{"formula": "tetragonal MnPtNi6", "sg": "P4/mmm, tetragonal", "case": "under 10 GPa", "xc": "GGA-PBE", "a-axis length [Å]": 3.555, "cell length c [Å]": 7.118, "volumetric mass density [g/cc]": 11.12, "nearest-neighbor distance averaged over all atoms [Å]": 2.485, "shortest Mn–X distance (X in the first shell) [Å]": 2.476, "maximum distance from Mn to its first-shell neighbors [Å]": 2.514}
{"formula": "MgNb2S6", "sg": "P42/mnm", "xc": "GGA-PBE", "cell volume per atom [A^3/atom]": 21.5}
{"formula": "cubic SnO", "sg": "Fm-3m, cubic", "xc": "CHGNet 0.3.0 (machine-learned potential)", "cell volume per atom [A^3/atom]": 16.8, "experiment": "SnO (P4/nmm): volume 18.13 Å³/atom (296 K, diffraction)"}
{"formula": "orthorhombic Fe2OF3", "sg": "Cmcm, orthorhombic", "case": "ε_biax = -0.5% in the (001) plane", "xc": "GGA-PBE", "remark": "not the ground state", "maximum distance from Fe to its first-shell neighbors [Å]": 2.140, "strain along the (001) plane normal [%]": 0.491}